Calculations on PdFeZr2 (space group P4/mmm) (parallel spins) with r²SCAN (remark: doubtful) yield a magnetic moment per atom of 0.26 μ_B/atom. With BEEF-vdW, we obtain for ZnNi3 (space group I4/mmm) a magnetic moment per atom of 0.24 μ_B/atom. Calculations on In3FeZr2 (space group P6_3/mmc) with optB86b-vdW (remark: not the ground state) yield a magnetic moment per atom of 0.37 μ_B/atom. With r²SCAN, we obtain for Cu4As6N12O (space group I-43m) (at 12 GPa) a magnetic moment per atom of 0.17 μ_B/atom. With r²SCAN, we obtain for MnFe5CoGe (space group P2/m) (+1% biaxial strain in the (100) plane) a magnetic moment per atom of 2.21 μ_B/atom. Calculations on VHfPtSe6 (space group P3m1) with r²SCAN+rVV10 yield a magnetic moment per atom of 0.13 μ_B/atom. Calculations on CmCl3 (space group P63/m) (+3.6% shear strain between [11-20] and [1-100]) with r²SCAN yield a magnetic moment per atom of 1.75 μ_B/atom. Calculations on FeNi3 (space group P6_3/mmc) with HSE06 yield a magnetic moment per atom of 1.39 μ_B/atom. As measured, Fe0.25Ni0.75 (Pm-3m) has a saturation moment per atom of 1.22 μB (single crystal, 300 K, atomically ordered, volume magnetization). With MVS, we obtain for TaCo2Al (space group Fm-3m) (+1% biaxial strain in the (001) plane, other dimensions held) a magnetic moment per atom of 0.50 μ_B/atom. When unstrained TaCo2Al (L2_1, Fm-3m) is measured, the saturation moment per atom is 0.375 μB. Calculations on LaNi2S4 (space group I41/a) with rMS-RPBEl yield a magnetic moment per atom of 0.14 μ_B/atom. Calculations on FeIr2Zn (space group P4/mmm) (+3% biaxial strain in the (001) plane) with TPSS yield a magnetic moment per atom of 0.00 μ_B/atom. Calculations on B2 MnPd (space group Pm-3m) with WC (remark: not the ground state) yield a magnetic moment per atom of 2.18 μ_B/atom. With HSE06, we obtain for MoKCsOF5 (space group Imm2) ((010) plane strained biaxially by +2%) a magnetic moment per atom of 0.11 μ_B/atom. Calculations on barium iron molybdate (space group P4/mmm) with GGA-PBEsol yield a magnetic moment per atom of 0.35 μ_B/atom. Experiment gives Ba2FeMoO6 (Fm-3m) a saturation moment per atom of 0.37 μB (polycrystal, 8 K, SQUID magnetometry). Calculations on ruthenium(III) iodide (space group P-31m) with PBEsol+SOC yield a magnetic moment per atom of 0.00 μ_B/atom. With r²SCAN, we obtain for NiCoY2 (space group P4/mmm) a magnetic moment per atom of 0.19 μ_B/atom.